Cd2Se2TeZn (#119) was studied in PBEsol, where its atomic volume equals 28.0 Å3/atom.

antiferrodistortive O3SrTi was studied in rigid-ion Morse (force field) (remark: doubtful), where its atomic volume equals 12.1 Å3/atom. When O3SrTi (I4/mcm) is measured, the volume is 11.84 Å³/atom (diffraction).

Ga2Hf3Ni4Sb2Zr (#5) ([001] axis strained uniaxially by +2.4%) was studied in r²SCAN, where its atomic volume equals 17.9 Å3/atom.

lanthanum chromium hydride (LaCrH6) (#166) was studied in TM, where its atomic volume equals 9.1 Å3/atom.

lead mercury zinc telluride (Pb2HgZn2Te5) (#160) was studied in r²SCAN, where its atomic volume equals 36.4 Å3/atom.

Within LDA, potassium calcium tantalum oxide (K2CaTa2O7) (#139) is found to have an atomic volume of 13.6 Å3/atom.

calcium tin zinc oxide (CaSn2ZnO4) (#44) was studied in HSE06+D3, where its atomic volume equals 16.9 Å3/atom.

intermetallic Ca2MgAg4Ga3 (#115) was studied in PBEsol, where its atomic volume equals 20.6 Å3/atom.